Computed values

monoclinic SnPbGe7Si (Cm)
functional: r2SCAN+SOC
volume: 25 Å3/atom

tetragonal Zr2NiAu (P4mm)
functional: SevenNet-0 (machine-learned potential)
volume: 18 Å3/atom

monoclinic Li3PSSe3 (Cm)
functional: LDA
volume: 21 Å3/atom

rhombohedral bismuth chromite (R-3c)
functional: r2SCAN
remark: not the ground state
volume: 12 Å3/atom
observed: BiCrO3 (C2/c): volume = 11.78 Å³/atom (7 K, diffraction)

monoclinic Hf2AlSiGe (Cm)
functional: r2SCAN
volume: 17 Å3/atom

PdAl2 (Fm-3m)
functional: HSE06
volume: 17 Å3/atom

Al5P3Se3 (Pmm2)
functional: HSE06
volume: 23 Å3/atom

cubic scandium nitride, (110) plane strained biaxially by -1.5%
functional: LAK
volume: 11 Å3/atom
observed: unstrained ScN (Fm-3m): volume = 11.46 Å³/atom (diffraction)

CaNiRuGe2 (I-4m2)
functional: vdW-DF3-opt1
volume: 17 Å3/atom

In2AlBN4 (I-4)
functional: r2SCAN
volume: 11 Å3/atom

monoclinic Mo3C2 (C2/m)
functional: PBEsol
volume: 11 Å3/atom

tetragonal LiSr2NS (P4/mmm)
functional: TPSS
volume: 21 Å3/atom